Calculated properties

Al4CoGe2Sc2 (I4/mmm) by r²SCAN -> average volume per atom 16.8 Å3/atom
Cs2MgSn (Cmcm) by HSE -> average volume per atom 48.4 Å3/atom
Pt2RbS3 (R-3m) by r²SCAN+rVV10 -> average volume per atom 23.8 Å3/atom
LuN (Fm-3m) by HSE -> average volume per atom 13.5 Å3/atom; vs observed: volume 13.53 Å³/atom (diffraction)
BF2N2P (Pc) by optB86b-vdW -> average volume per atom 10.7 Å3/atom
AgBrCl (C2/m) by r²SCAN+rVV10 -> average volume per atom 24.7 Å3/atom
BKRh2Zn2 (P4/mmm) by r²SCAN -> average volume per atom 16.9 Å3/atom
Ba2Hg (I4/mmm) by r²SCAN+rVV10 -> average volume per atom 44.2 Å3/atom; vs observed: volume 44.66 Å³/atom (diffraction)
CoLaSi (I41md), spin-unpolarized by r²SCAN -> average volume per atom 20.1 Å3/atom
AgFeSe2 (Pc) by r²SCAN+rVV10 -> average volume per atom 23.2 Å3/atom
CrMnPdPt (P4mm) by r²SCAN -> average volume per atom 14.5 Å3/atom
CsHMnO10P3 (C2) by r²SCAN -> average volume per atom 14.6 Å3/atom; vs observed: volume 14.49 Å³/atom (diffraction)
Al4Cr2Sc (I4/mmm), spin-unpolarized by r²SCAN -> average volume per atom 14.9 Å3/atom
I6LaTh (I4/m) by r²SCAN+rVV10 -> average volume per atom 39.4 Å3/atom
indium bismuthide (P4/nmm) by DFT-LDA -> average volume per atom 28.5 Å3/atom; vs observed: volume 29.88 Å³/atom (diffraction)
SnSr2 (Fm-3m) by GGA-PBE -> average volume per atom 43.3 Å3/atom; vs observed: SnSr2 (Pnma): volume 37.94 Å³/atom (diffraction)